First-principles data

sphalerite (ZnS), -1.5% biaxial strain in the (001) plane by PBE => average volume per atom 20.0 Å^3/atom [lab value: unstrained ZnS (F-43m): volume 20.51 Å³/atom (diffraction)]
hexagonal Na₃Sb, +2% biaxial strain in the (0001) plane, other dimensions held by PBE0@PBE => calculated smallest valence-to-conduction band gap at the same k-point 1.508 eV [lab value: unstrained Na3Sb (α, P63/mmc): band gap 1.1 eV]